Within DFT-HSE06, ordered Ge$_{0.4}$Si$_{0.6}$ (C2/c) is found to have a V/N of 21.0 Å³/atom. Within DFT-r2SCAN, Al$_8$IrPt$_2$Rh$_5$ (Fmmm) is found to have a V/N of 13.6 Å³/atom. Within DFT-r2SCAN, Hf4Mn2Fe5Co (C2/m) (remark: doubtful) is found to have a V/N of 14.6 Å³/atom. Within DFT-PBEsol, ZnGeWO6 (P-31c) is found to have a V/N of 10.1 Å³/atom. Within r2SCAN+D4, ordered Ca$_5$N$_2$Se$_{1.5}$S$_{0.5}$ (P1) is found to have a V/N of 21.3 Å³/atom. Within DFT-PBEsol, Ca$_3$Co$_2$MnP$_6$Ru$_3$ (F222) is found to have a V/N of 14.8 Å³/atom. Within DFT-HSE06, AuBaCu$_2$Pt$_2$ (Cccm) is found to have a V/N of 19.1 Å³/atom. Zn2PAs3 (Cmc21) was studied in DFT-PBEsol, where its V/N equals 21.4 Å³/atom. Within DFT-HSE06, Cd$_3$Se$_4$Sn (I-42m) is found to have a V/N of 31.2 Å³/atom. Within DFT-PBEsol, Co$_2$Ni$_2$Ti$_3$Zn (Cm) is found to have a V/N of 12.5 Å³/atom. CdPbSnTe$_3$ (Imm2) was studied in PET-OMat-S (machine-learned potential), where its V/N equals 32.5 Å³/atom. chalcopyrite zinc tin diarsenide (I-42d) was studied in PET-MAD-S 1.6 (machine-learned potential), where its V/N equals 25.3 Å³/atom. Measurements on ZnSnAs2 (I-42d) find a volume of 25.04 Å³/atom (diffraction). Al$_2$I$_6$Sn (R3) was studied in HSE06+D3, where its V/N equals 43.3 Å³/atom. ScNiPt3Au (R3m) was studied in DFT-PBEsol, where its V/N equals 15.7 Å³/atom. In3SSeTe2 (P-1) was studied in DFT-r2SCAN, where its V/N equals 27.7 Å³/atom. AgCa$_2$GaN (P2$_1$/m) was studied in DFT-r2SCAN, where its V/N equals 19.7 Å³/atom. AgPd$_3$ (P6$_3$/mmc) was studied in EAM (force field), where its V/N equals 15.3 Å³/atom. Within SevenNet-0 (machine-learned potential), Hf$_3$N$_3$Zr (R3m) is found to have a V/N of 13.5 Å³/atom. Within DFT-PBEsol, Hf2ZrPt3Al3 (Amm2) is found to have a V/N of 17.2 Å³/atom. Within r2SCAN+D3(BJ)-ATM, NbMo3 (Fm-3m) is found to have a V/N of 16.0 Å³/atom. Within rev-vdW-DF2, Bi$_2$S$_2$Te (R3m) is found to have a V/N of 28.6 Å³/atom. Within PET-OMat-S (machine-learned potential), Ca2Cu (Pnma) is found to have a V/N of 30.1 Å³/atom. Within DFT-PBEsol, BiKMg$_2$RbSb (Imm2) is found to have a V/N of 33.2 Å³/atom. MgZr2Sn (I4/mmm) was studied in r2SCAN+D3(BJ)-ATM+SOC, where its V/N equals 21.4 Å³/atom.